At the DFT (r2SCAN) level, Al substituting for Pb in La5Pb3 (P63/mcm) (1 in 12) shows a lattice parameter a of 9.559 Å, a unit cell dimension c of 7.154 Å, an average nearest-neighbor distance at the 11-coordinate dopant site of 3.568 Å and a relative variation of the volume per atom of -0.405 %. According to DFT (r2SCAN), lanthanum at the thorium position in half-Heusler ThPtSn (substitution level 1/8) has a lattice parameter a of 6.803 Å, an average nearest-neighbor distance at the 4-coordinate dopant site of 3.030 Å and a relative variation of the volume per atom of 0.246 %. At the DFT (PBEsol) level, phosphorus at the oxygen position (site 2 of 4) in orthorhombic HfZrTi2O8 (Cmm2, orthorhombic) (3.12% P-doped) shows a lattice parameter a of 6.610 Å, a b lattice parameter of 6.941 Å, a unit cell dimension c of 6.200 Å, an average nearest-neighbor distance at the 3-coordinate dopant site of 2.456 Å and a relative variation of the volume per atom of 3.546 %. At the DFT (PBE) level, niobium at the titanium position in orthorhombic GeTiO4 (Cmmm, orthorhombic) (substitution level 1/4) shows a lattice parameter a of 6.529 Å, a b lattice parameter of 6.532 Å, a unit cell dimension c of 2.939 Å, an average nearest-neighbor distance at the 6-coordinate dopant site of 1.998 Å and a relative variation of the volume per atom of 1.883 %. According to DFT (r2SCAN), trigonal Sn2GePb (P3m1, trigonal) has a lattice parameter a of 4.549 Å, a unit cell dimension c of 7.500 Å, a crystallographic density Dx of 6.390 g/cc, a mean nearest-neighbor separation of 2.733 Å and a mean separation ⟨d⟩ between lead and its 4 closest neighbors of 2.812 Å. At the PBE+D3(BJ) level, VSSe (P3m1) shows a lattice parameter a of 3.221 Å, a unit cell dimension c of 5.779 Å, a crystallographic density Dx of 5.180 g/cc, a mean nearest-neighbor separation of 2.381 Å and a mean interlayer spacing ⟨d⟩ of 5.779 Å. According to DFT (PBE), nitrogen at the carbon position (site 3 of 6) in trigonal SnSi5C6 (P3m1, trigonal) (16.7% N-doped) has a lattice parameter a of 3.190 Å, a unit cell dimension c of 15.41 Å, an average nearest-neighbor distance at the 4-coordinate dopant site of 1.897 Å and a relative variation of the volume per atom of -0.795 %. At the DFT (r2SCAN) level, lead at the phosphorus position (site 3 of 3) in monoclinic TaNb3P4 (C2, monoclinic) (substitution level 1/16) shows a lattice parameter a of 4.766 Å, a b lattice parameter of 11.46 Å, a unit cell dimension c of 4.767 Å, an average nearest-neighbor distance at the 6-coordinate dopant site of 2.717 Å and a relative variation of the volume per atom of 2.490 %. According to DFT (PBEsol), In3GaN4 (P3m1) has a lattice parameter a of 3.442 Å and a unit cell dimension c of 11.22 Å. At the DFT (r2SCAN) level, orthorhombic InGaNAs (I212121, orthorhombic) shows a lattice parameter a of 5.326 Å, a b lattice parameter of 5.369 Å and a unit cell dimension c of 10.47 Å. At the PBE+D3(BJ) level, trigonal TiSnSSe3 (P3m1, trigonal) shows a lattice parameter a of 3.652 Å and a unit cell dimension c of 11.74 Å. At the DFT (PBE) level, selenium at the antimony position in beta-AgMgSb (P4/nmm, tetragonal) (substitution level 1/8) shows a lattice parameter a of 4.463 Å, a unit cell dimension c of 6.892 Å, an average nearest-neighbor distance at the 9-coordinate dopant site of 3.068 Å and a relative variation of the volume per atom of 0.326 %. According to DFT (PBEsol), fluorine at the oxygen position (next to 2 Si) in orthorhombic SnSiO4 (Cmmm, orthorhombic) (biaxial ε∥ = +1% on (001) ≡ {001}_tet, 25% F) has a lattice parameter a of 6.338 Å, a b lattice parameter of 6.501 Å, a unit cell dimension c of 3.208 Å, an average nearest-neighbor distance at the 2-coordinate dopant site of 1.969 Å and a relative variation of the volume per atom of 9.198 %. At the DFT (PBEsol) level, tin at the gallium position in tetragonal InGaTe2 (I4/mcm, tetragonal) (substitution level 1/8) shows a lattice parameter a of 8.243 Å, a unit cell dimension c of 6.767 Å, an average nearest-neighbor distance at the 4-coordinate dopant site of 2.888 Å and a relative variation of the volume per atom of 1.070 %. According to DFT (PBEsol), orthorhombic Y3Ru (Pnma, orthorhombic) has a lattice parameter a of 7.227 Å, a b lattice parameter of 9.075 Å, a unit cell dimension c of 6.256 Å, a crystallographic density Dx of 5.954 g/cc, a mean nearest-neighbor separation of 2.755 Å and a smallest interatomic separation of 2.693 Å. Experiment gives it a = 7.325, b = 9.256, c = 6.337 Å (single crystal, single-crystal X-ray diffraction, on the paper's own axes). At the DFT (PBEsol) level, B substituting for Si in SiO2 (P6322) (1 in 12) shows a lattice parameter a of 5.011 Å, a unit cell dimension c of 8.506 Å and a relative variation of the volume per atom of -3.680 %. According to DFT (PBEsol), monoclinic Ti5S8 (C2/m, monoclinic) has a lattice parameter a of 11.45 Å, a b lattice parameter of 6.733 Å and a unit cell dimension c of 8.130 Å. At the DFT (PBE) level, monoclinic SiC (Cm, monoclinic) shows a lattice parameter a of 10.97 Å, a b lattice parameter of 2.806 Å, a unit cell dimension c of 4.543 Å, a crystallographic density Dx of 3.136 g/cc, a mean nearest-neighbor separation of 1.752 Å and a lattice parameter β (conventional cell) of 114.4 degrees. In the lab, SiC (α (hexagonal), P63mc) shows a density of 3.21 g/cm³. At the DFT (PBEsol) level, Pb6Zr3Ti3O17Cl (Cm) shows a lattice parameter a of 12.13 Å, a b lattice parameter of 7.942 Å and a unit cell dimension c of 9.231 Å. According to DFT (PBE), rhombohedral RuIr (R-3m, rhombohedral) has a lattice parameter a of 2.709 Å and a unit cell dimension c of 13.35 Å. According to DFT (PBEsol), N substituting for C (4-fold site) in InAl3C3 (P-6m2) (1 in 12) has a lattice parameter a of 3.385 Å, a unit cell dimension c of 9.439 Å, an average nearest-neighbor distance at the 4-coordinate dopant site of 2.028 Å and a relative variation of the volume per atom of -1.008 %. According to DFT (PBE), tetragonal NbTaC2 (P4/mmm, tetragonal) has a lattice parameter a of 3.168 Å and a unit cell dimension c of 4.481 Å. At the DFT (PBEsol) level, rhombohedral BeSiP2 (R3m, rhombohedral) shows a lattice parameter a of 3.611 Å, a unit cell dimension c of 17.57 Å, a crystallographic density Dx of 2.486 g/cc, a mean nearest-neighbor separation of 2.168 Å and a mean separation ⟨d⟩ between phosphorus and its 4 closest neighbors of 2.216 Å. At the DFT (PBEsol) level, a sheet of GeSb2SeTe3 shows a lattice parameter a of 4.140 Å and an out-of-plane distance between the outermost atoms of 10.63 Å. At the DFT (PBE) level, monoclinic LuYTa2O8 (P2, monoclinic) shows a lattice parameter a of 5.120 Å, a b lattice parameter of 5.568 Å and a unit cell dimension c of 5.302 Å. According to DFT (PBEsol), copper at the cobalt position in tetragonal RuCo2NiSi8 (P4/mmm, tetragonal) (substitution level 1/4) has a lattice parameter a of 5.428 Å, a unit cell dimension c of 5.447 Å, an average nearest-neighbor distance at the 8-coordinate dopant site of 2.407 Å and a relative variation of the volume per atom of 1.477 %. At the DFT (PBEsol) level, O substituting for N in willemite-II Si3N4 (I-43d) (6.25% O) shows a lattice parameter a of 6.474 Å, an average nearest-neighbor distance at the 3-coordinate dopant site of 1.821 Å and a relative variation of the volume per atom of 0.803 %. According to DFT (PBEsol), Sn4As3 (R-3m) has a lattice parameter a of 4.082 Å, a unit cell dimension c of 35.84 Å, a crystallographic density Dx of 6.737 g/cc, a mean nearest-neighbor separation of 2.800 Å and a smallest interatomic separation of 2.761 Å. Experiment gives Sn4As3 (R-3m) a = 4.087, c = 36.045 Å (X-ray diffraction). At the DFT (PBE) level, sulfur at the nitrogen position (next to 4 Y) in orthorhombic Y2CN3Br (Cmmm, orthorhombic) (substitution level 1/12) shows a lattice parameter a of 9.319 Å, a b lattice parameter of 13.24 Å, a unit cell dimension c of 3.905 Å, an average nearest-neighbor distance at the 4-coordinate dopant site of 2.566 Å and a relative variation of the volume per atom of 5.313 %. At the DFT (PBE) level, arsenic at the selenium position (site 6 of 6) in monoclinic PbHg2Zn3Se6 (Cm, monoclinic) (8.33% As-doped) shows a lattice parameter a of 15.16 Å, a b lattice parameter of 4.154 Å, a unit cell dimension c of 11.40 Å, an average nearest-neighbor distance at the 4-coordinate dopant site of 2.481 Å and a relative variation of the volume per atom of -0.240 %. At the DFT (PBEsol) level, Li substituting for Ga in Co3Ga (P63/mmc) (1 in 6) shows a lattice parameter a of 4.992 Å, a unit cell dimension c of 4.041 Å, an average nearest-neighbor distance at the 12-coordinate dopant site of 2.472 Å and a relative variation of the volume per atom of -0.679 %. According to DFT (PBEsol), orthorhombic ZrTiGe2Si2 (F222, orthorhombic) has a lattice parameter a of 5.018 Å, a b lattice parameter of 8.577 Å, a unit cell dimension c of 8.830 Å, a crystallographic density Dx of 5.951 g/cc, a mean nearest-neighbor separation of 2.627 Å and a smallest interatomic separation of 2.615 Å.